thallous sulfide (Tl2S) in P63/mmc | r²SCAN+rVV10 | cell volume per atom: 30.1 Å3/atom [expt.: Tl2S (R3): volume 28.71 Å³/atom (diffraction)]